Simulation summary

[RPA@r2SCAN] tetragonal Ni2CuIn [P4/mmm]: formation energy = -0.09 eV/atom
[PBEsol] hexagonal ZnSe (zinc selenide) [P6_3mc], starting from P63mc structure 1: formation energy = -0.67 eV/atom [experiment: ZnSe (F-43m): formation enthalpy -163 kJ/mol (298 K)]
[r2SCAN+D3(BJ)] orthorhombic GeSSe [Ima2]: formation energy = -0.35 eV/atom
[PET-MAD-S 1.6 (machine-learned potential)] Mg2Zn2S3Se [P3m1]: formation energy = -1.29 eV/atom
[PBEsol] rhombohedral MgLa2FeO6 [R-3]: formation energy = -2.81 eV/atom
[PET-OMat-S (machine-learned potential)] trigonal W4AgRhAl6 [P-3m1]: formation energy = -0.08 eV/atom
[r2SCAN+rVV10] triclinic Zn2HgTe3 [P1]: formation energy = -0.29 eV/atom
[HSE06] orthorhombic Ba3Si2Ge2 [Immm]: formation energy = -0.52 eV/atom
[PBEsol] tetragonal NbNi2Si2 [I4/mmm]: formation energy = -0.66 eV/atom
[PBEsol] Ba2HgAsBi [Cmc21]: formation energy = -0.85 eV/atom
[PBEsol] monoclinic Zn2TlAlCl4 [Cm]: formation energy = -0.80 eV/atom
[r2SCAN] tetragonal YGa2 [I4_1/amd]: formation energy = -0.77 eV/atom [experiment: YGa2 (P6/mmm): formation enthalpy -204.3 kJ/mol (powder, high-temperature direct synthesis calorimetry)]